DFT (r2SCAN) run on Y3CuO5 in P2_1/m finished: ΔE_f = -3.28 eV/atom
DFT (r2SCAN) run on CrS in Cmcm finished: atomic volume = 17.5 Å^3/atom; vs expt.: CrS (P63/mmc): volume = 14.81 Å³/atom (diffraction)
derived from r2SCAN and from diffusion Monte Carlo on cohesion (with LDA's fixed nodes) run on beta-B2O3 in Cmc2_1 finished: volumetric cohesive energy E_coh/V calculated with diffusion QMC = 0.900 eV/Å³
r2SCAN+rVV10 run on Sc2SbTe5 in I4/mmm finished: atomic volume = 29.2 Å^3/atom
DFT (r2SCAN) run on Sr4CaSi2 in C2/m finished: ΔE_f = -0.41 eV/atom
DFT (PBEsol) run on Ti4CrFeC4H2 in P4mm, (112) surface finished: surface energy = 2.27 J m-2
r2SCAN+rVV10 run on Fe3CrC2O4F12 in Cm finished: modulus of rigidity (G) = 36 GPa, Young's modulus = 92 GPa
DFT (r2SCAN) run on Ba2CuTe3 in P2_1/c finished: magnetization M = 0.00 Bohr magnetons per atom
r2SCAN+U run on Cu4FeTiO6 in P-1 finished: bulk modulus = 118 GPa
DFT (r2SCAN) run on GaZr3N5 in Cm (remark: the magnetic order is undecided) finished: magnetization M = 0.00 Bohr magnetons per atom
DFT (r2SCAN) run on Sc2Fe3Si3 in Cmmm (remark: the magnetic order is undecided) finished: maximum local moment m_max = 2.52 Bohr magnetons, magnetization = 0.00 T, modulus of the electron spin polarization P(E_F) = 0.00 %, energetic preference for ferromagnetism over the lowest-lying alternative ordering = -3 meV per magnetic atom
r2SCAN+rVV10 run on Cu2MnHfS4 in Pm finished: density ρ = 5.72 g/cm³, formation energy with respect to competing phases = 13 meV per atom, cohesive energy (E_coh) = 4.87 eV/atom
DFT (r2SCAN) run on MgMo2O7 in Pa-3 finished: ΔE_f = -2.31 eV/atom
DFT (r2SCAN) run on Ac4Mn3AlSi4B12 in C222 finished: ΔE_f = -0.54 eV/atom
r2SCAN+rVV10 run on AuScTe3 in Pnma finished: density ρ = 6.97 g/cm³, formation energy with respect to competing phases = 76 meV per atom, cohesive energy (E_coh) = 3.79 eV/atom, D(E_F) = 0.19 per eV per atom
DFT (r2SCAN) run on CrRu6Ga5 in Immm finished: maximum local moment m_max = 2.54 Bohr magnetons, magnetization = 0.06 T, modulus of the electron spin polarization P(E_F) = 39 %, energetic preference for ferromagnetism over the lowest-lying alternative ordering = 19.5 meV per magnetic atom
DFT (r2SCAN) run on InRhTiO5 in P1 finished: ΔE_f = -2.00 eV/atom
DFT (r2SCAN) run on Ca2Fe2As3P in Pm finished: computed band-gap energy = 0.00 eV
DFT (r2SCAN) run on HfZr2O6 in Pbca finished: atomic volume = 11.2 Å^3/atom
r2SCAN+U run on Mg3Fe9O16 in P2 finished: bulk modulus = 185 GPa
r2SCAN+rVV10 run on Th2AsON in P3m1 finished: modulus of rigidity (G) = 76 GPa, Young's modulus = 192 GPa
DFT (r2SCAN) run on Fe8CoP in P63/mmc finished: magnetization M = 2.22 Bohr magnetons per atom
DFT (r2SCAN) run on CoIr in P63/mmc finished: atomic volume = 12.9 Å^3/atom
r2SCAN+rVV10 run on AgCo2InTe6 in P1 finished: atomic volume = 26.5 Å^3/atom
r2SCAN+rVV10 run on MgPdBi2 in Pmn2_1 finished: magnetization M = 0.00 Bohr magnetons per atom
DFT (r2SCAN) run on Zr6AlGe in Cm finished: ΔE_f = -0.42 eV/atom
DFT (r2SCAN) run on AgF2 in Pna2_1 finished: density ρ = 5.72 g/cm³, formation energy with respect to competing phases = 8 meV per atom, cohesive energy (E_coh) = 2.85 eV/atom; vs expt.: AgF2 (orthorhombic, Pbca): density = 5.942 g/cm³
hybrid DFT (HSE06) run on Sr2MgRhO6 in I4/m finished: computed E_g^dir = 1.12 eV, density ρ = 5.49 g/cm³, formation energy with respect to competing phases = 51 meV per atom
r2SCAN+U run on NiPdCl4 in P2/m, (001) surface finished: surface energy = 0.02 J m-2
DFT (r2SCAN) run on VRh2Ir in P4/mmm finished: magnetization M = 0.00 Bohr magnetons per atom
r2SCAN+U run on TiV5O8 in Cm finished: density ρ = 4.67 g/cm³
DFT (r2SCAN) run on SrMn3HfN5 in C2/c finished: magnetization M = 0.00 Bohr magnetons per atom